1. Ag$_7$CuO$_4$ (space group R$\bar{3}$m, No. 166): r²SCAN computed band gap 0.16 eV
2. SrPbHf2O6 (space group P4/mmm): HSE06@PBE computed band gap 4.66 eV
3. B2 ClRb, biaxially strained by +1% in the (110) plane, cell otherwise fixed: GW (G0W0 from LDA) computed band gap 7.64 eV; vs observed: unstrained ClRb (Fm-3m): band gap 8.3 eV
4. Nb$_2$W (space group P$\bar{3}$m1, No. 164): PBE computed band gap 0.00 eV
5. SrHfSe3 (space group P4mm): r²SCAN computed band gap 0.73 eV
6. BaBiNaNbO$_6$ (space group F$\bar{4}$3m, No. 216), pressurized to 16 GPa: PBE computed band gap 0.00 eV
7. AsGa$_3$P$_2$ (space group Cc, No. 9): HSE06@PBE computed band gap 2.12 eV
8. layered LiNiO$_2$, +1.2% equibiaxial strain in (0001): WC computed band gap 0.00 eV; vs observed: unstrained LiNiO2 (R-3m): band gap 0.4 eV (powder)
9. C$_5$NbTa$_2$Ti$_2$ (space group R3m, No. 160), +0.5% equibiaxial strain in (10$\bar{1}$0): revPBE computed band gap 0.00 eV
10. Hg11Ga4P4Cl16 (space group C2/m), -2% uniaxial strain along [001]: PBEsol computed band gap 2.34 eV
11. zincblende BP, biaxially strained by -4.5% in the (111) plane, cell otherwise fixed: PBE0 computed band gap 2.19 eV; vs observed: unstrained BP (zincblende, F-43m): band gap 2.1 eV (300 K)
12. La3Ti2N3O4 (space group I-4m2), at 12 GPa: PBEsol0 computed band gap 2.83 eV